First-principles data

formula; symmetry; case; observed; functional; remark; result
GaAl5N5As; Cm; -; -; rVV10; -; average DOS within approximately ±0.4 eV of the Fermi level 0.063 states/eV per atom
TcRbO4; I4_1/a; lattice fixed to that of KTcO4; -; DFT (PBEsol); -; "nearest-neighbor distance averaged over all atoms 1.890 Å; ⟨d⟩ from the Rb site to its 8 NNs 2.817 Å"
ordered Mg0.5Cd0.25Zn0.25Te; P-4m2; -; -; LDA+U; -; mean atomic volume 31.1 Å3/atom
AgCu8; I4/mmm; +2.4% biaxial strain in the (001) plane; -; PET-OMAD-S (machine-learned potential); -; mean atomic volume 12.0 Å3/atom
Al3N2As; P3m1; -; -; HSE06 hybrid DFT; -; lowest ω_opt(Γ) (< 0 if imaginary) 95.81 1/cm
GaZn2La3; P4/mmm; -; -; BLYP; -; ΔEf -0.38 eV/atom
V2WC3; Cm; -; -; r2SCAN meta-GGA; -; ⟨d⟩ from the V site to its 6 NNs 2.133 Å
CaLu2SnO6; R3; -; -; SevenNet-0 (machine-learned potential); -; "C44 63.44 GPa; Poisson's ratio (Hill) 0.306; polycrystalline longitudinal sound velocity 5.440 km/s; polycrystalline transverse sound velocity 2.874 km/s; θD from the mean sound velocity 399.6 K"
rock-salt InN; Fm-3m; -0.8% biaxial strain in the (110) plane; InN (F-43m): highest zone-centre phonon 457 cm⁻¹ (film, Raman scattering); r2SCAN meta-GGA; without LO-TO splitting; ω_max(Γ) 311 1/cm
ordered AlAs0.4Sb0.6; R3m; -; -; r2SCAN meta-GGA; -; "lattice constant a 4.228 Å; c-axis lattice parameter 51.85 Å; density 4.034 g/cm3; nearest-neighbor distance averaged over all atoms 2.554 Å"
TaFeNiAl; I-4m2; -; -; r2SCAN meta-GGA; -; "lattice constant a 4.206 Å; c-axis lattice parameter 5.950 Å; density 10.17 g/cm3; nearest-neighbor distance averaged over all atoms 2.576 Å; average bond length from Al to its 8 closest atoms 2.576 Å"
Ba2LuPO6; Fm-3m; +0.8% biaxial strain in the (001) plane; -; PET-MAD-S 1.6 (machine-learned potential); -; "E_strained − E_unstrained 1.581 meV/atom; mean in-plane stress σ∥ (positive = tensile) 2.504 GPa"
RuTe2; Pa-3; at 3 GPa; RuTe2 (Pa-3) at ambient pressure: volume 21.75 Å³/atom (diffraction); DFT-LDA; -; mean atomic volume 20.9 Å3/atom
GeSi6C7; I-4m2; -; -; r2SCAN meta-GGA; -; calculated bandgap energy 1.69 eV
ordered La3CuSi0.5Ge0.5Se7; P3; -; -; DFT (PBEsol); -; mean atomic volume 24.7 Å3/atom
ordered Cd0.25Zn0.75S; R3m; -; Cd0.25Zn0.75S (alloy, P63mc): band gap 3.2 eV (film, optical absorption); HSE06 hybrid DFT; -; calculated minimum direct band gap 2.689 eV
PtSnZrTe6; Cm; -; -; r2SCAN+D3(BJ); -; "density 7.264 g/cm3; nearest-neighbor distance averaged over all atoms 2.791 Å; lattice constant a 20.23 Å; unit cell dimension b 4.044 Å; c-axis lattice parameter 6.540 Å; cell angle beta (conventional cell) 90.00 deg"
ScNaO2; P6_3/mmc; -; ScNaO2 (R-3m): volume 11.77 Å³/atom (diffraction); DFT (PBEsol); -; mean atomic volume 11.7 Å3/atom
AlZnAgSc; F-43m; -; -; DFT (PBEsol); -; ΔEf -0.36 eV/atom
InAl2SbAs2; Cm; -; -; r2SCAN meta-GGA; -; "lowest ω_opt(Γ) (< 0 if imaginary) 64.37 1/cm; isotropic average of the lattice thermal conductivity tensor at 300 K 20.29 W/m·K; average lattice thermal conductivity of the isotopically pure crystal at 300 K 20.42 W/m·K"
Cu2BaGeSe4; I222; -; -; r2SCAN meta-GGA; -; mean atomic volume 26.1 Å3/atom
Zn3Pd3Mg5Lu; Imm2; -; -; DFT (PBEsol); -; average DOS within approximately ±0.4 eV of the Fermi level 0.376 states/eV per atom
cubic BaSi2; -; -; -; PET-OMAD-S (machine-learned potential); -; "GH 33.25 GPa; Young's modulus (Voigt–Reuss–Hill average) 81.97 GPa; C11 86.69 GPa; C12 33.34 GPa; C44 38.52 GPa; Poisson's ratio (Hill) 0.233"
Sc3GaN4; Cmmm; -1.5% biaxial strain in the (010) plane; -; mBJ; -; calculated bandgap energy 1.50 eV
A15 V3Si; Pm-3n; uniaxial strain ∥ [111]: +0.8%; -; MACE-MPA-0 (machine-learned potential); -; "E_strained − E_unstrained 0.480 meV/atom; uniaxial stress σ (positive in tension) 1.512 GPa"
W4Ti2CN5; P3m1; -; -; DFT (PBEsol); -; calculated bandgap energy 0.00 eV
PbSi3Ge4; Pm; -; -; PET-OMat-S (machine-learned potential); -; bulk modulus B0 58 GPa
MnCu2SiSe2Te2; Fmm2; -; -; HSE06 hybrid DFT; -; ΔEf -0.45 eV/atom
ZnZr5; P4/mmm; -; -; r2SCAN meta-GGA; -; mean atomic volume 21.8 Å3/atom
MnScAgCl6; P312; -; -; DFT (PBEsol); -; ΔEf -1.42 eV/atom
NbKO3; P4mm; uniaxial strain ∥ [001]: -3%; -; HSE06 hybrid DFT; doubtful: two programs disagree under PBEsol; "nearest-neighbor distance averaged over all atoms 2.086 Å; minimum first-shell distance around O 1.838 Å"
Ga4NP2Bi; R3m; -; -; SevenNet-l3i5 (machine-learned potential); doubtful: it relaxed to a cell whose proportions differ from the given one's by over 8%; lowest ω_opt(Γ) (< 0 if imaginary) 19.32 1/cm